Simulation summary

In experiments on NiI2 (R-3m) at ambient pressure, the ordered moment is 1.6 μB (for Ni, at 4.2 K). rev-vdW-DF2 predicts that rhombohedral nickelous iodide (space group R3̄m) (external pressure of 3 GPa) has a DOS within ~0.2 eV of EF of 0.819 states/eV per atom, a Fermi-surface average of vF of 2.647 10⁵ m/s, a spin polarization near EF of 5.98 % and a maximum local spin moment of 1.015 μ_B.
rSCAN gives hexagonal intermetallic Au₂BiSn (space group P6̄m2) a DOS within ~0.2 eV of EF of 0.434 states/eV per atom.
PBE gives Al3Pt2 (space group P-3m1) a DOS within ~0.2 eV of EF of 0.176 states/eV per atom.
In the lab, FePd (P4/mmm) shows an ordered moment of 3.01 μB (for Fe, extrapolated from room temperature to 0 K, by neutron diffraction). PBEsol gives L10 iron palladium a DOS within ~0.2 eV of EF of 0.638 states/eV per atom, a Fermi-surface average of vF of 4.814 10⁵ m/s, a spin polarization near EF of -56.49 % and a maximum local spin moment of 2.886 μ_B.
PBE gives rhombohedral intermetallic NiCu₅Al₂ (space group R3̄m) (ε_biax = -3% in the (112̄0) plane) a DOS within ~0.2 eV of EF of 0.307 states/eV per atom.
PBE gives Ti4CN3 (space group Cmmm) (-0.8% uniaxial strain along [001]) a DOS within ~0.2 eV of EF of 0.374 states/eV per atom, an energy difference ΔE with respect to the unstrained lattice of 0.932 meV/atom and a stress along the uniaxial loading direction (positive for tension) of -3.663 GPa.
LDA predicts that PbSiPAs (space group R3m) (at 2 GPa) (remark: doubtful) has a DOS within ~0.2 eV of EF of 0.275 states/eV per atom.
PBEsol predicts that tetragonal barium zirconium tantalum oxide Ba₂ZrTaO₆ (space group P4/mmm) has a DOS within ~0.2 eV of EF of 0.182 states/eV per atom, a Voigt–Reuss–Hill shear modulus of 100.2 GPa, a polycrystalline Young's modulus (Hill) of 253.1 GPa, an elastic stiffness coefficient c11 of 359.9 GPa, an elastic stiffness coefficient c12 of 90.31 GPa and an elastic stiffness coefficient c13 of 86.32 GPa.